Calculated properties

β-lead(II) oxide, under uniaxial strain of +2% in the [010] direction; r2SCAN+rVV10; longest distance from O to its first shell of neighbours: 2.463 Å; mean transverse strain: -0.319 %
wolframite-type zinc tungstate, under uniaxial strain of +2% in the [001] direction; SevenNet-0 (machine-learned potential); volume: 11.6 Å³ per atom; vs experimental value: unstrained ZnWO4 (P2/c): volume = 11.03 Å³/atom (diffraction)
Pt2CuAl4 (C2/m, No. 12), using the Ni2CuAl4 cell parameters; MS-B86bl; density of states within about 0.2 eV of the Fermi level: 0.275 states/eV per atom
BeAg2SiTe3S (P1, No. 1); MACE-MPA-0 (machine-learned potential); volume: 26.2 Å³ per atom
V2MoWS8 (Pmm2, No. 25); rVV10; bulk modulus: 55 GPa
MgZrNi2Sb2 (R3m, No. 160); SevenNet-0 (machine-learned potential); shear modulus (Hill average): 31.77 GPa; Young's modulus (Hill average): 86.38 GPa; elastic constant C11: 145.7 GPa; elastic constant C12: 81.80 GPa; elastic constant C13: 82.62 GPa; elastic constant C33: 135.6 GPa
Nb2Fe3Al (P4/mmm); WC; volume: 13.2 Å³ per atom
SnGaBO4 (Pnma, No. 62); revTPSS; electron effective mass: 0.69 electron masses
FePtNiSi3 (Pmm2, No. 25); mBEEF; calculated band gap: 0.00 eV
MnIrCoAl (P4/nmm, No. 129), under uniaxial strain of +2.4% in the [001] direction; PET-OMat-S (machine-learned potential); energy relative to the unstrained cell: 2.955 meV/atom; uniaxial stress, positive in tension: 2.894 GPa
NbCo5 (Cmmm, No. 65), magnetic moments reversed on every other (100) plane; GGA-PBEsol; volume: 11.0 Å³ per atom
Mg4Sn3S7 (Imm2, No. 44); GAM; electron effective mass: 0.59 electron masses
ScTaO4 (scandium tantalate) (Pnc2, No. 30); r²SCAN; energy relative to the P2/c order: 17.14 meV/atom
Ti8MoWCo6 (I4/mmm, No. 139); MACE-MPA-0 (machine-learned potential) (remark: without LO-TO splitting); highest zone-center phonon: 314 cm⁻¹
KInBr3 (R-3, No. 148); SevenNet-l3i5 (machine-learned potential) (remark: without LO-TO splitting); highest zone-center phonon: 146 cm⁻¹
Cr2P (dichromium phosphide) (Pnma, No. 62); AM05; magnetic moment: 0.32 μB per atom